First-principles data

monoclinic CaPbSn2Te3S (C2/m) / MACE-MPA-0 (machine-learned potential) / formation energy from the elements: -0.66 eV per atom
CoAg3Al3 (R3m), neutral Al vacancy (site 3 of 3), 28-atom cell / PBEsol / mean outward NN displacement Δr around the defect: -0.008 Å
tetragonal HfCo2Ni2Ga3 (P-4m2) / LDA+SOC / electronic density of states near the Fermi level (within about 0.4 eV): 0.707 states/eV per atom
Sr4MgZnSb4 (Cm) / PBEsol (remark: doubtful) / low-frequency dielectric constant: 18.1
monoclinic HfPtS3Se (Pm) / MS-PBEl (remark: doubtful: it includes the strain energy of another functional's geometry) / formation energy from the elements: -0.86 eV per atom
rhombohedral Mg2PtGaO6 (R3), neutral O vacancy defect (site 1 of 2), simulation box of 40 atoms / HSEsol+SOC (remark: doubtful: the run may have ended in a false, metastable or unconverged electronic or spin state) / electronic density of states near the Fermi level (within about 0.4 eV): 0.236 states/eV per atom
Cd4HgS2Se3 (R3m), (11-20) surface, 6.4 Å film / HSE06 / computed minimum direct energy gap: 2.224 eV
monoclinic HfPd5Cu2 (C2/m), neutral Cu vacancy defect, simulation box of 32 atoms / r2SCAN / electronic density of states near the Fermi level (within about 0.4 eV): 0.256 states/eV per atom
monoclinic La4PtSeS2 (P2/m), Br substituting for S (site 1 of 2), 1 out of 8 / vdW-DF-C09 (remark: doubtful: it includes the strain energy of another functional's geometry) / substitutional energy: 1.26 eV
rhombohedral TaNb (R-3m) / HSE06 / electronic density of states near the Fermi level (within about 0.4 eV): 0.694 states/eV per atom / isotropic shear modulus μ (Hill approximation): 65.25 GPa / Hill Young's modulus EH: 176.6 GPa / highest Γ-point phonon frequency of the simulation cell: 335.4 1/cm / ΔH_mix from the Fd-3m end members Nb and Ta: -43.98 meV atom⁻¹ / ν_VRH: 0.353
trigonal Zr6PdSn2 (P31m), neutral Sn self-interstitial, simulation box of 27 atoms / LAK / electronic density of states near the Fermi level (within about 0.4 eV): 0.710 states/eV per atom
cubic Ba2YOsO6 (1 1 0) surface (Fm-3m), 5.9 Å slab / PBEsol (remark: not the ground state) / surface energy: 1.39 J/m2
monoclinic TlAuI6 (1 0 0) surface (C2/m), 14.7 Å slab / optB88-vdW / ionization potential: 5.92 eV
TiNb, (110) surface slab, ~14 Å thick, outermost Nb replaced by Fe / PBEsol / net spin moment: 0.09 μB per atom
orthorhombic La3Al3Si (0 1 0) surface (Imm2), 4.4 Å slab / r2SCAN+SOC / electronic density of states near the Fermi level (within about 0.2 eV): 0.734 states/eV per atom
monoclinic ZnWO4 (P21/c) / PBEsol / atomic volume: 11.1 Å³ per atom [lab value: ZnWO4 (P2/c): volume = 11.07 Å³/atom (293 K, diffraction)]
MnFe6Co (I4/mmm), Zn substituting for Fe (next to 8 Fe), 1 in 24 / PBEsol / electronic density of states near the Fermi level (within about 0.4 eV): 1.062 states/eV per atom / spin polarisation of the electronic states near the Fermi level: 28.77 % / net μ_spin per cell: 62.83 Bohr magnetons / highest spin moment of any atom: 2.279 Bohr magnetons
hexagonal La3PuBr12 (P-6) / PBEsol / ρ: 5.653 g/cm^3 / mean nearest-neighbour distance: 3.035 Å / cell length a: 7.885 Å / unit-cell parameter c: 8.834 Å / average distance from Pu to its 9 nearest neighbors: 3.031 Å / average distance from La to its 9 nearest neighbors: 3.082 Å
LaAuGaAl2 (Imm2), (100) surface, 6.5 Å film / HSE06 / electron work function: 3.92 eV
tetragonal MgYSn2 (I-42m), neutral Y-on-Mg antisite, 32 atoms per supercell, pure elements as reference / TM (remark: doubtful: it includes the strain energy of another functional's geometry) / formation energy E_f: -0.84 eV
tetragonal Mg2Sc2Co (I4/mmm) / r2SCAN / formation energy from the elements: -0.21 eV per atom
hexagonal MgFe2 (P63/mmc) / PBEsol+DMFT / computed Eg: 0.00 eV
CaMgPt2Al, (100) surface slab, ~10 Å thick, outermost Al replaced by In / vdW-DF3-opt1 (remark: doubtful) / electronic density of states near the Fermi level (within about 0.2 eV): 0.398 states/eV per atom
TiSn4S5Se5, neutral Se vacancy (site 1 of 5) in a sheet, 30-atom cell / PBEsol (remark: doubtful: it relaxed to a cell whose proportions differ from the given one's by over 8%) / ionization potential: 5.49 eV